Calculated properties

Crystal	Space group	Case	Functional	Remark	Result	measured
Cs$_2$NaP	P6$_3$/mmc, no. 194	-	BLYP+D3(BJ)	-	computed direct band gap 0.786 eV	-
FeCo$_4$Ni$_8$	C2/m, no. 12	under an applied pressure of 2 GPa	HSE12	-	computed bandgap 0.00 eV	-
D019 Fe$_3$Ga	-	-2% [0001] uniaxial strain	DFT-PBEsol	-	mean strain normal to the load axis 0.465 %	-
o-HfO$_2$	Pca2$_1$, no. 29	under +3.38% shear between [010] and [001]	HISS+SOC	-	computed bandgap 6.89 eV	unstrained HfO2 (P21/c): band gap = 5.9 eV
RhNi$_6$Au	P4/mmm, no. 123	-	PET-OMat-S (machine-learned potential)	-	second-order elastic constant C$_{44}$ 106.4 GPa; Poisson's ratio (Hill) 0.315; longitudinal wave speed c$_L$ in a polycrystal 5.170 km/s; v$_t$ (polycrystal) 2.685 km/s; θ$_D$ from elastic constants 389.0 K	-
Mg2Ti2Ir2InAl	P-4m2	+1% biaxial strain in the (001) plane	DFT-r2SCAN	-	computed bandgap 0.94 eV	-
ScPO$_4$	P6$_2$22, no. 180	-	DFT-PBEsol	-	softest optical mode frequency at q = 0 (negative if unstable) -40.99 1/cm; direction-averaged optical dielectric constant 2.581; zero-frequency electronic refractive index (directional average) 1.606; optical birefringence (extraordinary minus ordinary) 0.020	-
HfFe$_2$Pd$_9$	P4/mmm, no. 123	-	DFT-PBEsol	-	lattice parameter a 3.880 Å; cell parameter along the c axis 11.60 Å; crystal density 11.87 g/cm3; nearest-neighbor distance averaged over all atoms 2.711 Å; min. Fe–1NN distance 2.693 Å; d$_{max}$ from Fe to its first coordination shell 2.744 Å	-
C6H4S4	P21/c	at 1.5 GPa	HSE06+D3(BJ)	-	computed bandgap 2.02 eV	-
Ga$_6$P$_2$AsSb$_3$	P3m1, no. 156	-	AM05	doubtful: it includes the strain energy of another functional's geometry	heat of formation -0.18 eV atom⁻¹	-
BaCu$_2$O$_2$	I4$_1$/amd, no. 141	+2% strain along [100], no Poisson relaxation	SevenNet-0 (machine-learned potential)	-	energy relative to the unstrained structure 1.968 meV per atom; uniaxial stress σ (positive in tension) 1.792 GPa	-
CsCrV$_2$O$_7$	P2/c, no. 13	-	PBE+U	-	net spin moment 0.27 μB/atom	-